First-principles data

formula	symmetry	case	experiment	theory	remark	computed lowest direct bandgap [eV]
rock-salt NaF	Fm-3m	at 8 GPa	NaF (Fm-3m) at ambient pressure: band gap 11.5 eV (approximate value)	PBEsol	-	6.794
ordered Sc₀.₂₅Al₀.₇₅N	Pm3̄m	uniaxial strain ∥ [110]: +3%, transverse dimensions constant	-	r2SCAN0	-	4.266
alpha-cristobalite SiO₂	P4₁2₁2	-	SiO2 (P42/mnm): optical gap 8.75 eV (single crystal, 290 K, optical absorption threshold)	GLLB-SC	-	9.833
Ca₃AsBi	Pm3̄m	-	-	HSEsol	-	0.356
CdCaO₂	P4/mmm	-	Cd0.5Ca0.5O (alloy, Fm-3m): optical gap 2.83 eV	HSE06+SOC	-	2.853
wurtzite AlP	P6₃mc	(0001) plane strained biaxially by +2%, remaining dimensions unchanged	unstrained AlP (F-43m): smallest direct gap 3.6 eV (298 K, at zone centre)	GW (G0W0@PBE)	-	2.946
VGaRb₄F₁₂	P3̄m1	-	-	PBE	-	1.150
AlInScN₃	Cm	(001)-plane biaxial strain: -3.6%	-	PBE	-	1.822
BeNaSb	P6₃/mmc	(0001)-plane biaxial strain: -0.8%	-	LDA	-	1.638
CaSnTi2O6	P4mm	-	-	PBEsol	-	2.506
AlGa₅P₆	P3m1	uniaxial [11̄00] strain of +1%	-	HSE06@PBE	-	2.036
ordered Sn₀.₂₅Si₀.₇₅	R3m	-	-	HSE06@PBE	doubtful: the step to a band edge, which was taken from another method's bands, may not hold here	0.913
Mg₃PAs	Cmme	-	-	PBE	-	0.673
ordered Hf₀.₅Zr₀.₅Cl₄	P2	-	-	LDA	-	3.288
CdLi₂SiSe₄	I4̄	-	-	LDA	-	2.462
ordered Ge₀.₇₅Sn₀.₂₅	P3̄m1	(0001)-plane biaxial strain: +0.8%	-	PBE0	doubtful: the step to a band edge, which was taken from another method's bands, may not hold here	0.608
Al₂InSb₃	P3m1	uniaxial [11̄00] strain of +1%	-	LAK	-	1.057
Ba2HfPbO6	P4/mmm	-	-	PBE	-	0.493
Sr2ZrTiO6	I4/m	-	-	HSE06	-	4.115
CuLiBr₂	P4̄m2	(001) plane strained biaxially by +1.5%, remaining dimensions unchanged	-	PBE+D3	doubtful: it relaxed to a cell whose proportions differ from the given one's by over 8%	1.317
SrGeS3	R3m	-	-	optB88-vdW	-	0.531
MgGeN₂	Pna2₁	in the unit cell of MgSiN₂	MgGeN2 (Pna21): band gap 4.28 eV (film, optical transmittance)	HSE06@PBE	-	4.896
ZrAl₂CaO₆	P4/mmm	-	-	PBEsol	-	2.423
CaFCl	P63/mmc	+2% biaxial strain in the (11-20) plane, other dimensions held	-	HSE06@PBE	-	6.985